Simulation summary

Ga3NP2 (space group I-4m2), (100) surface, 7.3 Å film by r2SCAN → surface formation energy 0.8 J/m²
Mg8Sn2Se5STe4 (space group Pm) by HSE06 → median energy of optical excitations 4.456 eV
ordered Hg0.5Zn0.5S, (110)-oriented slab, slab thickness of about 8 Å, indexed in the ordered cell, S atoms nearest the surface replaced with Se by N12-SX → ionization potential 6.1 eV
ZrPd4Zn5 (110) surface (space group P4/mmm), 6.5-Å-thick slab by HSE06 → work function Φ 4.4 eV
MgRuGa2 (space group P21/c), (010) surface, 7.4 Å film by BEEF-vdW (remark: doubtful: it includes the strain energy of another functional's geometry) → surface formation energy 1.4 J/m²
Ge7Si5 (space group Pm), neutral Si on the Ge site (site 3 of 7), periodic cell with 24 atoms by GFN1-xTB (tight binding) → calculated largest spacing between adjacent energy levels near the Fermi level 0.212 eV, calculated electronic gap between occupied and empty levels 0.212 eV
ordered SrSe0.75Te0.25 (space group I4/mmm) by PBEsol (remark: doubtful) → conduction-band effective mass 0.36 mₑ
LaFe3B4O12 (space group R32), neutral Fe vacancy, pure-element reservoirs, 40-atom supercell by PBEsol (remark: not the ground state) → E_f 4.8 eV
Ca2Pd2Cu (100) surface (space group Immm), 4.2-Å-thick slab by HISS → calculated band-gap energy 0.0 eV
BaMgAuGa2 (space group Imm2), (100) surface, 4.5 Å film by HISS+SOC → work function Φ 2.5 eV
Mn4As6S3 (space group R3m), Ge substituting for As (site 2 of 4), 1 in 12 by AM05 (remark: doubtful: it includes the strain energy of another functional's geometry) → substitution energy E_sub 0.3 eV
Pd2Au2Al (space group I4/mmm), Zn-on-Al substitution, substituted fraction x = 1/5 by r2SCAN → lattice parameter a 2.930 Å, c-axis length 18.16 Å, ⟨d⟩ from the doped site to its 8 NNs 2.591 Å, ΔV_atom/V_atom -0.133 %
double perovskite Ba2YMoO6 by r2SCAN → atomic volume 15 Å^3/atom
Y2FeC2 (001) surface (space group C2/m), 5.6-Å-thick slab by HSE06 → electronic DOS in a window of about ±0.2 eV centered on the Fermi energy 0.326 states/eV per atom, spin polarization near EF 53.15 %, largest local magnetic moment (spin contribution) 2.109 μ_B
Nb2WMo8 (001) surface (space group C2/m), 20.4-Å-thick slab by r2SCAN → surface formation energy 3.3 J/m²
Ca5RhPd4 (space group P4/mmm) by r2SCAN → lattice parameter a 3.541 Å, c-axis length 16.75 Å, mass density 5.763 g/cm³, mean NN distance 3.006 Å, closest atom–atom distance 2.976 Å
γ′-Pt3Al, Rh-on-Al substitution, substituted fraction x = 1/8 by r2SCAN → substitution energy E_sub 3.5 eV
Y4AlS3 (space group Cmmm), In-on-Al substitution, substituted fraction x = 1/4 by HSE03 → electronic DOS in a window of about ±0.4 eV centered on the Fermi energy 0.320 states/eV per atom
La2RhBi4 (space group P-4m2), neutral La self-interstitial, pure-element reservoirs, 28-atom supercell by r2SCAN → E_f -0.4 eV
Li3TaO4 (space group C2/m) by mBEEF → calculated largest spacing between adjacent energy levels near the Fermi level 3.082 eV, calculated electronic gap between occupied and empty levels 3.082 eV [measured: Li3TaO4 (alloy, Fm-3m): band gap 4.65 eV]
TiNiAg (space group I4mm), Al substituting for Ni, 1 in 9 by PET-OMat-S (machine-learned potential) → substitution energy E_sub 0.4 eV
Sc2SbTe (110) surface (space group P4/mmm), 5.8-Å-thick slab by PBEsol → electronic DOS in a window of about ±0.2 eV centered on the Fermi energy 0.638 states/eV per atom
CoTcCl6 (space group P-31m) by rVV10 → largest local magnetic moment (spin contribution) 2.334 μ_B
Sc4GaGeC2 (11-20) surface (space group P-6m2), 8.2-Å-thick slab by BEEF-vdW (remark: doubtful) → electronic DOS in a window of about ±0.2 eV centered on the Fermi energy 0.387 states/eV per atom